Calculated properties

DFT (r2SCAN) predicts that MoGeSi (space group F222) has a volume of 14.2 Å³ per atom.
hybrid DFT (HSE06) predicts that AuMg3Zn2 (space group Amm2) has a calculated E_gap of 0.00 eV.
M05-2X gives LiFeO3 (space group R-3, rhombohedral) a calculated lowest direct bandgap of 5.102 eV and a maximum spin magnetic moment on a single atom of 3.226 μ_B.
DFT (r2SCAN) gives Zr2PdSb3 (space group P-4m2, tetragonal) a lowest Γ-point phonon frequency excluding acoustic modes (imaginary reported as negative) of 60.69 cm-1.
hybrid DFT (HSE06) gives Cd2MgZn3S6 (space group P1, triclinic) a calculated lowest direct bandgap of 2.984 eV.
DFT (LDA) predicts that NiCuIn4 (space group P4/mmm, tetragonal) (at 6 GPa) (remark: without LO-TO splitting) has a maximum zone-center phonon frequency (no LO-TO splitting) of 234 cm-1.
MACE-MPA-0 (machine-learned potential) predicts that Fe2PdAl3 (space group P-3m1, trigonal) has an E_form of -0.48 eV atom⁻¹.
r2SCAN+D3(BJ) gives VMoNbS6 (space group Cm, monoclinic) (-2% biaxial strain in the (001) plane) (remark: without LO-TO splitting) a maximum zone-center phonon frequency (no LO-TO splitting) of 448 cm-1.
HSEsol predicts that MgRh2Si (space group Fm-3m, cubic) has a D(E) averaged from about 0.2 eV below to about 0.2 eV above E_F of 0.178 states/eV per atom and a Fermi velocity averaged over the Fermi surface of 6.939 10⁵ m/s.
DFT (LDA) gives ZrNb2ReS8 (space group P3m1) (+1.6% biaxial strain in the (0001) plane, other dimensions held) a net spin moment of 0.00 Bohr magnetons per atom.
DFT (LDA) gives CdSiPBi (space group I212121, orthorhombic) an E_form of 0.10 eV atom⁻¹.
HSEsol predicts that beta-vanadium pentoxide (+2.4% uniaxial strain along [100]) has a calculated lowest direct bandgap of 3.235 eV. In experiments on unstrained V2O5 (Pmmn), the smallest direct gap is 2.3 eV (powder, diffuse reflectance).
sX-LDA gives Cd2ZnHgTe4 (space group Pm, monoclinic) a calculated E_gap of 0.91 eV.
B1WC gives Ag2CdPbS4 (space group I-42m, tetragonal) a calculated lowest direct bandgap of 0.344 eV.
DFT (LDA) predicts that TiRhAs (space group F-43m, cubic) (remark: without LO-TO splitting) has a maximum zone-center phonon frequency (no LO-TO splitting) of 265 cm-1.
N12 gives GaAl3AsSb3 (space group Amm2, orthorhombic) (at 1 GPa) (remark: without LO-TO splitting) a maximum zone-center phonon frequency (no LO-TO splitting) of 357 cm-1.